DFT results

D019 Ni3Zr (No. 194) was studied in DFT-PBEsol, where its ab-plane electron-phonon resistivity at 300 K equals 25.15 micro-ohm cm, its phonon resistivity ρ_ph parallel to c at T = 300 K equals 15.54 micro-ohm cm, its λ equals 0.145 and its conduction-electron mean free path at 300 K equals 40.77 nm. Within DFT-PBEsol, tin triphosphide (No. 166) is found to have an ab-plane electron-phonon resistivity at 300 K of 50.13 micro-ohm cm, a phonon resistivity ρ_ph parallel to c at T = 300 K of 22.91 micro-ohm cm, a λ of 0.442 and a conduction-electron mean free path at 300 K of 8.923 nm. Within DFT-PBEsol, rock-salt ZrC (Fm-3m) (+1.5% biaxial strain in the (001) plane) is found to have an ab-plane electron-phonon resistivity at 300 K of 18.73 micro-ohm cm, a phonon resistivity ρ_ph parallel to c at T = 300 K of 17.07 micro-ohm cm, a λ of 0.188 and a conduction-electron mean free path at 300 K of 19.61 nm. In experiments on unstrained ZrC (Fm-3m), the resistivity is 68 μΩ cm and the resistivity is 70 μΩ cm (298 K). palladium monoselenide (No. 194) was studied in DFT-PBEsol (remark: doubtful: the k-mesh, or the interpolation on it, may be too coarse), where its ab-plane electron-phonon resistivity at 300 K equals 47.07 micro-ohm cm, its phonon resistivity ρ_ph parallel to c at T = 300 K equals 27.47 micro-ohm cm, its λ equals 0.932 and its conduction-electron mean free path at 300 K equals 4.248 nm. palladium (No. 225) ((001) in-plane biaxial strain of +0.75%) was studied in DFT-PBEsol, where its ab-plane electron-phonon resistivity at 300 K equals 8.274 micro-ohm cm, its phonon resistivity ρ_ph parallel to c at T = 300 K equals 8.514 micro-ohm cm, its λ equals 0.348 and its conduction-electron mean free path at 300 K equals 7.441 nm. Measurements on unstrained Pd (Fm-3m) find a resistivity of 10.8 μΩ cm (bulk value). CuAl3 (No. 139) was studied in DFT-PBEsol, where its ab-plane electron-phonon resistivity at 300 K equals 4.614 micro-ohm cm, its phonon resistivity ρ_ph parallel to c at T = 300 K equals 5.270 micro-ohm cm, its λ equals 0.436 and its conduction-electron mean free path at 300 K equals 13.26 nm. NiCuAl2 (No. 123) (with the lattice vectors of RuCuAl2) was studied in DFT-PBEsol, where its ab-plane electron-phonon resistivity at 300 K equals 8.952 micro-ohm cm, its phonon resistivity ρ_ph parallel to c at T = 300 K equals 9.917 micro-ohm cm, its λ equals 0.358 and its conduction-electron mean free path at 300 K equals 13.57 nm. Ru2Al3 (No. 139) was studied in DFT-PBEsol, where its ab-plane electron-phonon resistivity at 300 K equals 6.739 micro-ohm cm, its phonon resistivity ρ_ph parallel to c at T = 300 K equals 22.51 micro-ohm cm, its λ equals 0.165 and its conduction-electron mean free path at 300 K equals 21.36 nm. Ti2CGe MAX phase (+0.75% strain applied along the [0001] axis) was studied in DFT-PBEsol, where its ab-plane electron-phonon resistivity at 300 K equals 14.88 micro-ohm cm, its phonon resistivity ρ_ph parallel to c at T = 300 K equals 18.60 micro-ohm cm, its λ equals 0.305 and its conduction-electron mean free path at 300 K equals 8.853 nm. In experiments on unstrained Ti2CGe (211 MAX phase, P63/mmc), the resistivity is 30 μΩ cm (300 K). HfMoSi4 (No. 123) was studied in DFT-r2SCAN, where its ab-plane electron-phonon resistivity at 300 K equals 15.44 micro-ohm cm, its phonon resistivity ρ_ph parallel to c at T = 300 K equals 31.64 micro-ohm cm, its λ equals 0.404 and its conduction-electron mean free path at 300 K equals 10.06 nm. Within DFT-PBEsol, LaRu2Si2 (No. 139) is found to have an ab-plane electron-phonon resistivity at 300 K of 24.54 micro-ohm cm, a phonon resistivity ρ_ph parallel to c at T = 300 K of 8.829 micro-ohm cm, a λ of 0.246 and a conduction-electron mean free path at 300 K of 10.45 nm. Within DFT-PBEsol, TaV2 Laves phase (No. 227) ((001) in-plane biaxial strain of +1%) is found to have an ab-plane electron-phonon resistivity at 300 K of 90.05 micro-ohm cm, a phonon resistivity ρ_ph parallel to c at T = 300 K of 82.71 micro-ohm cm, a λ of 0.888 and a conduction-electron mean free path at 300 K of 1.650 nm. Within DFT-PBEsol, WC-type niobium(III) nitride (external pressure of 3 GPa) (remark: doubtful) is found to have an ab-plane electron-phonon resistivity at 300 K of 26.29 micro-ohm cm, a phonon resistivity ρ_ph parallel to c at T = 300 K of 37.10 micro-ohm cm, a λ of 0.102 and a conduction-electron mean free path at 300 K of 21.55 nm. Measurements on NbN (fcc, Fm-3m) at ambient pressure find a resistivity of 78 μΩ cm. Measurements on NbN (phase not stated) at ambient pressure find a resistivity of 78 μΩ cm and an electron–phonon coupling constant of 0.95 (femtosecond pump-probe reflectivity). Within DFT-r2SCAN, face-centered cubic platinum ((001) in-plane biaxial strain of -1.2%) is found to have an ab-plane electron-phonon resistivity at 300 K of 9.873 micro-ohm cm, a phonon resistivity ρ_ph parallel to c at T = 300 K of 9.594 micro-ohm cm, a λ of 0.667 and a conduction-electron mean free path at 300 K of 5.289 nm. Experiment gives unstrained Pt (Fm-3m) a resistivity of 10.6 μΩ cm (bulk), a resistivity of 10 μΩ cm (293 K, wire) and an electron–phonon coupling constant of 0.6 (empirical, from tunnelling, Tc and specific heat). Within DFT-PBEsol, AlB2-type niobium diboride (No. 191) (remark: doubtful) is found to have an ab-plane electron-phonon resistivity at 300 K of 8.598 micro-ohm cm, a phonon resistivity ρ_ph parallel to c at T = 300 K of 8.376 micro-ohm cm and a λ of 0.685. When it is measured, the resistivity is 12 μΩ cm (C32, hexagonal), the resistivity is 12 μΩ cm (293 K) and the electron–phonon coupling constant is 0.36 (polycrystal, by McMillan's formula, McMillan formula from calorimetric Tc and Debye temperature). Within DFT-PBEsol, Ag (Fm-3m) (+1.5% biaxial strain in the (001) plane, other dimensions held) is found to have an ab-plane electron-phonon resistivity at 300 K of 1.853 micro-ohm cm, a phonon resistivity ρ_ph parallel to c at T = 300 K of 1.849 micro-ohm cm, a λ of 0.136 and a conduction-electron mean free path at 300 K of 47.35 nm. Experimentally, unstrained Ag (Fm-3m) has a resistivity of 1.62 μΩ cm (bulk) and an electron–phonon coupling constant of 0.1 (point-contact (transport-like) lambda, free-electron model, point-contact spectroscopy). Experimentally, unstrained Ag (cubic, Fm-3m) has a resistivity of 1.59 μΩ cm (293 K). Within DFT-PBEsol, Nb2CSn (P63/mmc) (on the lattice of Nb2CAs) is found to have an ab-plane electron-phonon resistivity at 300 K of 15.69 micro-ohm cm, a phonon resistivity ρ_ph parallel to c at T = 300 K of 14.07 micro-ohm cm, a λ of 0.290 and a conduction-electron mean free path at 300 K of 11.12 nm. Experimentally, unstrained Nb2CSn (211 MAX phase, P63/mmc) has a resistivity of 57.7 μΩ cm (300 K). Experimentally, unstrained Nb2CSn (P63/mmc) has a resistivity of 58 μΩ cm (300 K). Within DFT-PBEsol, RuO2 (P42/mnm) is found to have an ab-plane electron-phonon resistivity at 300 K of 39.17 micro-ohm cm, a phonon resistivity ρ_ph parallel to c at T = 300 K of 40.54 micro-ohm cm, a λ of 0.929 and a conduction-electron mean free path at 300 K of 4.366 nm. Experimentally, RuO2 (P42/mnm) has a resistivity of 35.2 μΩ cm (rutile, 300 K) and a resistivity of 36 μΩ cm (along c, 295 K, AC four-probe). Within DFT-PBEsol, L11 PtCu (R-3m) (at 15 GPa) is found to have an ab-plane electron-phonon resistivity at 300 K of 2.215 micro-ohm cm, a phonon resistivity ρ_ph parallel to c at T = 300 K of 4.045 micro-ohm cm, a λ of 0.128 and a conduction-electron mean free path at 300 K of 33.24 nm. Hf2CN (No. 164) was studied in DFT-PBEsol, where its ab-plane electron-phonon resistivity at 300 K equals 32.48 micro-ohm cm, its phonon resistivity ρ_ph parallel to c at T = 300 K equals 16.42 micro-ohm cm, its λ equals 0.489 and its conduction-electron mean free path at 300 K equals 6.408 nm. Within DFT-r2SCAN, ZrNbN2 (No. 187) is found to have an ab-plane electron-phonon resistivity at 300 K of 46.95 micro-ohm cm, a phonon resistivity ρ_ph parallel to c at T = 300 K of 21.82 micro-ohm cm, a λ of 0.568 and a conduction-electron mean free path at 300 K of 4.523 nm. Within DFT-PBEsol, TiTaC2 (No. 123) is found to have an ab-plane electron-phonon resistivity at 300 K of 13.86 micro-ohm cm, a phonon resistivity ρ_ph parallel to c at T = 300 K of 13.10 micro-ohm cm, a λ of 0.476 and a conduction-electron mean free path at 300 K of 7.162 nm. Within DFT-PBEsol, hexagonal close-packed elemental lithium is found to have an ab-plane electron-phonon resistivity at 300 K of 9.958 micro-ohm cm, a phonon resistivity ρ_ph parallel to c at T = 300 K of 10.04 micro-ohm cm, a λ of 0.365 and a conduction-electron mean free path at 300 K of 10.37 nm. Experimentally, Li (Im-3m) has a resistivity of 8.5 μΩ cm (273 K, ideal part, residual resistivity excluded). Experimentally, Li (bcc, Im-3m) has a resistivity of 8.55 μΩ cm (273 K). Experimentally, Li (phase not stated) has an electron–phonon coupling constant of 0.41 (empirical, from tunnelling, Tc and specific heat). Within DFT-r2SCAN, fcc iridium (No. 225) (+3.6% strain along [001], no Poisson relaxation) is found to have an ab-plane electron-phonon resistivity at 300 K of 6.129 micro-ohm cm, a phonon resistivity ρ_ph parallel to c at T = 300 K of 5.866 micro-ohm cm, a λ of 0.506 and a conduction-electron mean free path at 300 K of 6.814 nm. Experiment gives unstrained Ir (Fm-3m) a resistivity of 4.9 μΩ cm (293 K), a resistivity of 5.3 μΩ cm (293 K) and an electron–phonon coupling constant of 0.34 (by McMillan's formula).